Simulation summary

Cd1 O2 Sn1 (No. 99) / r2SCAN+D3(BJ) / cell volume per atom: 16.7 A^3/atom
As2 Ga4 P1 Sb1 (No. 25) / PET-OMAD-S (machine-learned potential) / Hill-averaged shear modulus G$_H$: 35.66 GPa / Young's modulus (Voigt–Reuss–Hill average): 89.79 GPa / Poisson's ratio (Hill): 0.259 / calculated Vickers hardness (empirical relation): 5.385 GPa / polycrystalline longitudinal elastic wave velocity v$_l$: 4.600 km/s / speed of sound (shear waves, polycrystal): 2.623 km/s
Co1 P1 W1 (No. 62), ε_[010] = +0.5%, uniaxial / DFT-r2SCAN / distance from Co to its farthest first-shell neighbor: 2.325 angstrom / ⟨ε$_⊥$⟩: -0.154 %
B2 O6 Zn1 Zr1 (No. 148) / DFT-PBE / cell volume per atom: 10.3 A^3/atom
Mo1 Ru1 Se2 Te2 (No. 10), P = 2 GPa / PET-OMat-S (machine-learned potential) / cell volume per atom: 21.3 A^3/atom
Hg1 Mg1 Se1 Te1 (No. 160) / DFT (LDA) (remark: doubtful: the gap is so narrow that the bands may be inverted) / CBM effective mass: 0.04 m_0
potassium cuprate(III) (KCuO$_2$) (No. 63) / DFT-PBEsol (remark: doubtful) / static dielectric constant: 6.5
C1 Hf1 N2 Ti2 (No. 156) / PET-OMAD-S (machine-learned potential) / cell volume per atom: 10.3 A^3/atom
ordered Hf$_{0.125}$Ti$_{0.875}$Si (No. 6), -4.5% (001) biaxial strain, out-of-plane dimension fixed / PET-OMat-S (machine-learned potential) / ΔE vs. the undeformed cell: 76.09 meV per atom / average in-plane stress (tensile positive): -19.68 GPa
As1 Cd2 Ga1 Y2 (No. 38) / DFT-PBE / crystal density: 6.618 g cm⁻³ / average distance from each atom to its closest neighbor: 2.954 angstrom / lattice parameter along the a axis: 6.002 angstrom / b lattice parameter: 4.995 angstrom / lattice constant c: 9.161 angstrom / average distance from the Cd site to its 10 nearest neighbors: 3.221 angstrom
Cd2 S4 Se1 Zn3 (No. 160) / PET-OMAD-S (machine-learned potential) / formation enthalpy: -0.70 eV/atom
Sc2Se2Te, sheet / DFT-PBEsol (remark: doubtful) / conduction band minimum below the vacuum level: 5.04 eV
NbS2 (P-3m1) / vdW-DF-cx / incompressibility: 52 GPa; vs measured: NbS2 (3-layer polytype, R3m): bulk modulus = 57 GPa (powder X-ray diffraction in a diamond anvil cell to 14 GPa)
Al2 Cu1 Ni1 (No. 123), -4.5% (110) biaxial strain, out-of-plane dimension fixed / DFT-PBE / electronic DOS in a window of about ±0.2 eV centered on the Fermi energy: 0.223 states/eV per atom / ⟨v$_F$⟩: 9.220 10⁵ m/s / ΔE vs. the undeformed cell: 61.67 meV per atom / average in-plane stress (tensile positive): -19.42 GPa
α-cesium tin iodide, ε_[111] = -1.2%, uniaxial / MACE-MPA-0 (machine-learned potential) / cell volume per atom: 49.5 A^3/atom; vs measured: unstrained CsSnI3 (Pnma): volume = 43.59 Å³/atom (300 K, diffraction)
ordered Ga$_{0.75}$Al$_{0.25}$N (No. 8) / DFT (LDA) / cell volume per atom: 11.0 A^3/atom
tin monoxide (SnO), two-dimensional crystal, in-plane ε$_{xx}$ = ε$_{yy}$ = +1% / DFT-PBEsol / conduction band minimum below the vacuum level: 2.51 eV
Ag1 Al2 Co1 (No. 123) / DFT-PBEsol / formation enthalpy: -0.36 eV/atom
Bi2Te3-type indium(III) telluride (No. 166), under biaxial strain of -1.2% in the (0001) plane / r2SCAN+D3(BJ) / computed bandgap energy: 0.00 eV; vs measured: unstrained In2Te3 (sphalerite, high-temperature, F-43m): band gap = 1.0 eV (298 K, approximate)
Ge2 Pb1 Si1 (No. 115) / r2SCAN+rVV10 / electronic DOS in a window of about ±0.2 eV centered on the Fermi energy: 0.060 states/eV per atom
Hg1 Pb1 Se1 Te1 (No. 160) / DFT-PBEsol / formation enthalpy: -0.18 eV/atom
B2 Ta1 Zr1 (No. 123) / DFT-r2SCAN / crystal density: 9.223 g cm⁻³ / average distance from each atom to its closest neighbor: 2.364 angstrom / lattice parameter along the a axis: 3.345 angstrom / lattice constant c: 4.728 angstrom / average distance from the B site to its 6 nearest neighbors: 2.365 angstrom
wurtzite ZnSe (P63mc), +0.8% uniaxial strain along [0001] / DFT-PBE / cell volume per atom: 23.7 A^3/atom; vs measured: unstrained ZnSe (P63mc): volume = 22.39 Å³/atom (diffraction)
gallium selenide (GaSe), two-dimensional crystal, uniaxial ΔL/L$_0$ = -1.5% along the in-plane direction orthogonal to a shortest lattice vector / HSE06@PBE / ionisation energy: 6.31 eV
CsCl-type AgZn, under biaxial strain of -2.25% in the (001) plane / WC (remark: doubtful) / ΔE vs. the undeformed cell: 2.414 meV per atom
C1 Nb1 Si1 W1 (No. 160), +3.6% (0001) biaxial strain, out-of-plane dimension fixed / DFT-r2SCAN / electronic DOS in a window of about ±0.2 eV centered on the Fermi energy: 0.736 states/eV per atom / ⟨v$_F$⟩: 3.864 10⁵ m/s / ΔE vs. the undeformed cell: 44.36 meV per atom / average in-plane stress (tensile positive): 13.60 GPa
GST (Ge$_2$Sb$_2$Te$_5$) (No. 2), P$\bar{1}$ configuration, 61% heteroatomic pairs / HSE03 (remark: doubtful: it includes the strain energy of another functional's geometry) / total energy with respect to the Cm-ordered phase: 9.257 meV per atom
gallium antimonide (GaSb), under biaxial strain of +1.6% in the (110) plane / revPBE / cell volume per atom: 31.4 A^3/atom
ordered MoS$_{0.75}$Te$_{1.25}$ (No. 8), ε_[010] = -3.6%, uniaxial / r2SCAN+rVV10 / cell volume per atom: 22.6 A^3/atom
In1 Sc1 Se2 Te1, two-dimensional crystal / r2SCAN+D3(BJ) / wavenumber of the lowest-lying optical phonon at the Brillouin zone centre (negative if imaginary): 11.68 cm⁻¹
Au1 La1 Sb2 (No. 129) / DFT-PBEsol / cell volume per atom: 25.3 A^3/atom; vs measured: volume = 25.66 Å³/atom (diffraction)
MgCo2Sn2S2 (C2/m), -4.5% biaxial strain in the (001) plane / PET-OMat-S (machine-learned potential) / ΔE vs. the undeformed cell: 27.03 meV per atom / average in-plane stress (tensile positive): -6.132 GPa